Simulation summary

LiZrRhPb (space group F-43m) was studied in DFT-PBEsol, where its total (electronic + ionic) dielectric constant equals 31.
Within DFT-PBEsol, AlGeS2 (space group R-3m) (on the lattice of AlSnS2) is found to have a ρλ figure of merit for c-axis transport of 34.56 10⁻¹⁶ Ω m².
Na2PbGeSe4 (space group Cm) was studied in DFT-PBEsol, where its ΔH_f equals -0.7 eV atom⁻¹.
Ru2IrNi2Al5 (space group P4mm) (uniaxial [100] strain of +3%) was studied in PET-OMat-S (machine-learned potential), where its strain energy equals 6.769 meV/atom and its uniaxial stress (tension positive) equals 5.456 GPa.
Within DFT (LDA), SrAl4S7 (space group C2/c) (remark: doubtful: it includes the strain energy of another functional's geometry) is found to have a ΔH_f of -1.4 eV atom⁻¹.
Within DFT-r2SCAN, Nb6InSn (space group Pm-3) (uniaxial [001] strain of -1%) is found to have a volume of 19 Å^3/atom.
Mg2BrI3 (space group Pm) (+3% uniaxial strain along [010], other dimensions held) was studied in r2SCAN+D3(BJ), where its theoretical VBM–CBM gap equals 4.2 eV.
Within DFT-HSE06, AlB2N3 (space group P3m1) (+2% biaxial strain parallel to (11-20)) is found to have a theoretical VBM–CBM gap of 4.3 eV.
Within TASK, GaAl4P4Bi (space group R3m) (remark: doubtful: so small a gap may close between the k-points) is found to have a theoretical VBM–CBM gap of 0.0 eV.
Ga4NP2Sb (space group P3m1) was studied in r2SCAN+SOC, where its density of states N(E) averaged over approximately E_F ± 0.2 eV equals 0.087 states/eV per atom.
Within r2SCAN+SOC, PtPd2 (space group Cmcm) is found to have a density of states N(E) averaged over approximately E_F ± 0.2 eV of 1.690 states/eV per atom.
Within DFT-HSE06, Sc3Al3N2O6 (space group C2/m) is found to have a theoretical VBM–CBM gap of 4.3 eV.
Within MS-PBEl, Ti2MoAl5 (space group Pmmm) is found to have a volume of 16 Å^3/atom.
Sr2TlIO6 (space group R3) was studied in evGW0@PBEsol, where its theoretical VBM–CBM gap equals 4.6 eV.
Within PET-OMat-S (machine-learned potential), Pb6S3SeTe2 (space group C2/m) (+3.6% shear deformation between [010] and [100]) is found to have a lowest Γ-point phonon frequency excluding acoustic modes (imaginary reported as negative) of -37.28 cm⁻¹.
CoNi3V2Si6 (space group Fmm2) was studied in PET-OMat-S (machine-learned potential), where its ΔH_f equals -0.4 eV atom⁻¹.
Within HSEsol, Ta2ZnAl (space group Amm2) is found to have a S-wave velocity of the polycrystalline material of 2.462 km s⁻¹ and a θ_D^el of 325.9 K.
Within DFT-PBEsol, Na2MgGeTe4 (space group I-42m) is found to have an incompressibility of 24 GPa.
Within DFT-r2SCAN, Na4Zr2Se3S3 (space group Cm) is found to have a volume of 24 Å^3/atom.
RbBaBi (space group P6_3/mmc) was studied in GAM (remark: without LO-TO splitting), where its top zone-centre optical mode equals 84 cm⁻¹.
KLiCu2Br4 (space group I222) (uniaxial [010] strain of -1%) was studied in DFT-HSE06, where its theoretical direct gap E_g,dir equals 4.328 eV.
CsKS (space group R-3m) was studied in DFT (LDA), where its incompressibility equals 21 GPa.
YHfTaO6 (space group P42nm) was studied in MACE-MPA-0+D3(BJ) (machine-learned potential) (remark: without LO-TO splitting), where its top zone-centre optical mode equals 809 cm⁻¹.
Within DFT-r2SCAN, CaFeRuGe2 (space group I-4m2) is found to have a density of states N(E) averaged over approximately E_F ± 0.2 eV of 0.373 states/eV per atom, a spin polarization near the Fermi level of -3.95 % and a maximum atom-resolved spin moment of 2.657 μ_B.
Within PBEsol+DMFT, BaCaMo4O8 (space group Amm2) (+3.6% uniaxial strain along [001], other dimensions held) is found to have a largest long-lived d-shell local moment in the paramagnetic state of 0.815 μ_B, a max. instantaneous d moment of 1.748 μ_B and a QP mass enhancement of 3.115.
Within HISS, Ti3Co2Ir3 (space group P-62m) is found to have a theoretical VBM–CBM gap of 0.0 eV.
Within PET-MAD-S 1.6 (machine-learned potential), ZrAuZn4 (space group P6/mmm) is found to have a volume of 16 Å^3/atom.
Within PET-OMat-S (machine-learned potential), ZrNbSn2Sb2 (space group P4mm) is found to have a ΔH_f of -0.3 eV atom⁻¹.
AgCd2GaSe4 (space group I-42m) was studied in evGW0@PBEsol, where its theoretical direct gap E_g,dir equals 1.274 eV. Experiment gives AgCd2GaSe4 (Pmn21) a band gap of 1.7 eV (293 K, optical absorption edge).
CuIn2AsSe2 (space group I-4m2) was studied in DFT-PBEsol (remark: without LO-TO splitting), where its top zone-centre optical mode equals 219 cm⁻¹.
ScPt2In (space group Cmcm) was studied in HISS, where its theoretical VBM–CBM gap equals 0.0 eV.
Ti3Al5 (space group Fmm2) was studied in DFT-PBEsol, where its lowest Γ-point phonon frequency excluding acoustic modes (imaginary reported as negative) equals 93.81 cm⁻¹.